DFT results

- brucite MDH (P-3m1, no. 164): rVV10 formation energy -1.86 eV per atom; vs measured: formation enthalpy -924.3 kJ/mol (at 298 K)
- hexagonal WBeN2 (P63mc, no. 186): r²SCANh theoretical band gap 1.90 eV
- cubic Mg3Tm (Fm-3m, no. 225): r2SCAN density 4.22 g/cm³, energy above competing phases 0 meV/atom, states at Fermi level 0.46 per eV per atom
- double perovskite InBiCs2Cl6: HSEsol magnetic moment 0.00 μB per atom
- PuB12 (Fm-3m): r2SCAN density 5.95 g/cm³, energy above competing phases -2 meV/atom, cohesive energy 6.24 eV/atom, states at Fermi level 0.15 per eV per atom; vs measured: density 5.842 g/cm³ (fcc)
- tetragonal PtRhLaGeSi (P4/nmm, no. 129): r2SCAN formation energy -1.02 eV per atom
- Rb2MgSi4 (F-43m): r2SCAN density 2.47 g/cm³, energy above competing phases 40 meV/atom, cohesive energy 3.20 eV/atom
- tetragonal Cu3Ra2O4Br2 (I4/mmm, no. 139): r2SCAN magnetic moment 0.08 μB per atom
- Rb3NiO2(O2)2 (C2/c): r²SCAN+U density 3.40 g/cm³, energy above competing phases 33 meV/atom
- hexagonal TaRbTe3 (P63/mmc, no. 194): r2SCAN density 6.04 g/cm³, energy above competing phases -37 meV/atom, cohesive energy 3.80 eV/atom, states at Fermi level 0.34 per eV per atom
- tetragonal AuNa2KH5 (I4/mcm, no. 140): r2SCAN formation energy -0.15 eV per atom
- triclinic ZnBa2B6O12 (P-1, no. 2): G₀W₀@r²SCAN theoretical excess of the least direct gap over the band gap by G0W0, before the exciton 0.32 eV
- tetragonal BiY3O4Br4 (P4mm, no. 99): r²SCAN+rVV10 density 5.87 g/cm³, cohesive energy 5.51 eV/atom
- triclinic LuTlRb2F6 (P-1, no. 2): HSE06 magnetic moment 0.00 μB per atom
- LuZnAl (Imma): PBE magnetic moment 0.00 μB per atom
- orthorhombic ZnRh2La (Cmcm, no. 63): r2SCAN formation energy -0.50 eV per atom
- Li2Ca2Cu3As3 (P63/mmc): HSE06 theoretical least direct gap 1.35 eV
- trigonal Al4Nb4Si2C9 (P-3m1, no. 164): r2SCAN volume 11.1 Å³ per atom
- cubic CuAgCs2Br6 (Fm-3m, no. 225): r²SCAN+rVV10 formation energy -1.10 eV per atom
- tetragonal Mn2BaGeTe (I4mm, no. 107): r²SCAN+rVV10 formation energy -0.73 eV per atom
- Zr2CSe MAX phase: r²SCAN+rVV10 volume 16.4 Å³ per atom
- orthorhombic dibarium silicide (Pnma, no. 62): HSE06 theoretical least direct gap 0.31 eV
- monoclinic Fe6Li4O11 (P21, no. 4): r2SCAN largest atomic moment 3.55 μB, magnetisation 0.00 T, lead of parallel spins over the best other order -406 meV per magnetic atom
- monoclinic SnPtTe (P21/c, no. 14): r²SCAN+rVV10 magnetic moment 0.00 μB per atom
- monoclinic LaMn2O6H (Cm, no. 8): r²SCAN+rVV10 largest atomic moment 2.40 μB, magnetisation 0.00 T, lead of parallel spins over the best other order -40.5 meV per magnetic atom
- CuCoMnF6 (Pc): r²SCAN+U theoretical band gap 0.62 eV
- orthorhombic Fe2KCsO4 (P2221, no. 17): r2SCAN largest atomic moment 3.49 μB, magnetisation 0.00 T, lead of parallel spins over the best other order -464 meV per magnetic atom
- rhombohedral cobalt orthotellurate (R3, no. 146): r²SCAN+rVV10 density 6.30 g/cm³, energy above competing phases 126 meV/atom, cohesive energy 4.65 eV/atom
- cubic MgBa2Cl6 (Fm-3m, no. 225): r2SCAN electronic permittivity by r2SCAN 3.23
- hexagonal Pd4Li11 (P-6m2, no. 187): r2SCAN formation energy -0.25 eV per atom
- orthorhombic PdRhAs (Pnma, no. 62): the RPA on formation and cohesion (on PBEsol's orbitals) (remark: from grey As) formation energy by the RPA -0.48 eV per atom
- CsCuO (Cmcm): r²SCAN+rVV10 shear modulus 8 GPa, Young's modulus 21 GPa